formula  symmetry  system  theory  remark  result  lab value
NaGdSe2  No. 166  -2.4% biaxial strain in the (0001) plane, other dimensions held  PBEsol  -  maximum local spin moment 6.936 μ_B; elastic strain energy 10.68 meV atom⁻¹; average in-plane stress (σxx + σyy)/2 (tensile > 0) -2.951 GPa  -
NiPtF6  R-3  +0.75% biaxial strain in the (10-10) plane  r2SCAN+rVV10  -  maximum local spin moment 1.733 μ_B; elastic strain energy 0.423 meV atom⁻¹; average in-plane stress (σxx + σyy)/2 (tensile > 0) 0.793 GPa  -
double perovskite Ba2HoSbO6  -  -3% biaxial strain in the (001) plane  HSE06  not the ground state  maximum local spin moment 3.932 μ_B  -
Cs2KMoBrF5  No. 107  -1.5% biaxial strain in the (001) plane  LDA  -  maximum local spin moment 2.514 μ_B  -
V4Se4BrCl3  No. 8  -  LDA  -  maximum local spin moment 2.302 μ_B  -
ReAgF6  No. 148  -  r2SCAN  -  maximum local spin moment 1.125 μ_B  -
CrSiTe3  R-3  +2.4% uniaxial strain along [1-100], other dimensions held  rVV10  -  maximum local spin moment 3.142 μ_B; elastic strain energy 4.621 meV atom⁻¹; stress along the uniaxial loading direction (positive for tension) 2.121 GPa  unstrained CrSiTe3 (rhombohedral van der Waals layered, R-3): ordered moment 2.8 μB (single crystal, for Cr, 2 K, isothermal magnetization)
KLu2FeO6  R-3  -  PBEsol+SOC  -  maximum local spin moment 2.300 μ_B; largest single-atom μ_orb (magnitude) 0.012 μ_B  -
CrAlH6  No. 148  -  HSE06  -  maximum local spin moment 2.414 μ_B  -
Cr4NiGaS8  No. 216  -  r2SCAN  -  maximum local spin moment 2.877 μ_B  -
CdNiSnSe4  I-4  -  r2SCAN+rVV10  not the ground state  maximum local spin moment 1.274 μ_B  -
MnS  No. 36  -  PBEsol+U  -  maximum local spin moment 4.500 μ_B  MnS (α, Fm-3m): ordered moment 5 μB (for Mn, low temperature, neutron diffraction)
CaNi4O8  No. 166  +1.5% biaxial strain in the (0001) plane, other dimensions held  r2SCAN  -  maximum local spin moment 1.692 μ_B; elastic strain energy 5.897 meV atom⁻¹; average in-plane stress (σxx + σyy)/2 (tensile > 0) 5.193 GPa  -
GeCu2O4  No. 70  -1% biaxial strain in the (110) plane  r2SCAN+D3(BJ)-ATM  -  maximum local spin moment 0.687 μ_B  GeCu2O4 (I41/amd): ordered moment 0.89 μB (for Cu, roughly, at 2 K, by neutron diffraction, on a powder)
CaMgVI6  No. 149  +2% biaxial strain in the (0001) plane  rVV10  -  maximum local spin moment 2.741 μ_B; elastic strain energy 4.282 meV atom⁻¹; average in-plane stress (σxx + σyy)/2 (tensile > 0) 0.933 GPa  -
CoTaO3  No. 148  -  HSE06  -  maximum local spin moment 2.210 μ_B  -
AgMnInS3  No. 1  -  LDA  -  maximum local spin moment 3.848 μ_B  -
CuSiO3  No. 51  -1.5% uniaxial strain along [010]  LDA+U  not the ground state  maximum local spin moment 0.695 μ_B  -
Ba2ZrMnO6  No. 225  -  r2SCAN+rVV10  not the ground state  maximum local spin moment 2.625 μ_B  -
CoC2N2S2  No. 12  at 2 GPa  rVV10  -  maximum local spin moment 0.773 μ_B  CoC2N2S2 (C2/m) at ambient pressure: ordered moment 3.02 μB (for Co, 1.5 K, neutron powder diffraction)
PdNiF6  R-3  +2.25% shear strain between [0001] and [11-20]  MN15-L  -  maximum local spin moment 1.835 μ_B  -
CrAlS3  No. 36  -  optPBE-vdW  -  maximum local spin moment 2.896 μ_B  -
BaFeAsO6  No. 149  on the lattice of BaRuAsO6  PBEsol  -  maximum local spin moment 2.240 μ_B  -
ZrVBr6  No. 162  -  optPBE-vdW  -  maximum local spin moment 2.396 μ_B  -
Ba2CrSbO6  Fm-3m  +1.5% biaxial strain in the (111) plane  r2SCAN+SOC  -  maximum local spin moment 2.811 μ_B; largest single-atom μ_orb (magnitude) 0.035 μ_B  -
SrMoF6  No. 149  +0.8% biaxial strain in the (11-20) plane  BLYP  -  maximum local spin moment 1.062 μ_B  -
Ba2SrRuO6  No. 148  -  HSE06  not the ground state  maximum local spin moment 1.209 μ_B  -
HfV2S4Se2  No. 164  on the lattice of TiV2S4Se2  HSE06  -  maximum local spin moment 1.317 μ_B  -
Ni2Ta4S7O5  No. 38  -  HSE12  -  maximum local spin moment 1.126 μ_B  -
CdLa2VO6  No. 148  on the lattice of MgLa2VO6  M06-SX  -  maximum local spin moment 0.961 μ_B  -
Sr3NiO4  R-3c  -  r2SCAN+rVV10  -  maximum local spin moment 1.371 μ_B  -
SnVS3Se  No. 156  -  HSE06  -  maximum local spin moment 1.182 μ_B  -